crystal  space group  case  experiment  theory  mean atomic volume [A^3/atom]
Al2CuNi  P4/mmm  -  -  DFT (PBEsol)  12.3
Pt4SiGe5  Imm2  -  -  r2SCAN meta-GGA  21.8
SiSn  P63mc  -  -  DFT (PBE)  27.9
GaInP2  P3m1  pressurized to 6 GPa  -  vdW-DF2  23.5
M'-type O4TaY  -  biaxially strained by +2% in the (100) plane  unstrained O4TaY (P2/c): volume 12.22 Å³/atom (diffraction)  PET-MAD-S 1.6 (machine-learned potential)  12.6
Si11Sn  C222  biaxially strained by +0.8% in the (001) plane  -  SevenNet-0 (machine-learned potential)  16.5
AlGaInSb3  P3m1  -  -  PET-OMat-S (machine-learned potential)  32.2
C3Si7  Imm2  -  -  PET-OMat-S (machine-learned potential)  14.5
MoNRu  I-4m2  -  -  DFT (PBE)  11.9
Mo2RhRu3W2  Pm  [100] axis strained uniaxially by -3.6%  -  r2SCAN meta-GGA  14.5
NbO8TaV2  C222  biaxially strained by -1.5% in the (001) plane  -  DFT (PBE)  12.3
AlSb2Tl  P-4m2  -  -  revPBE  34.9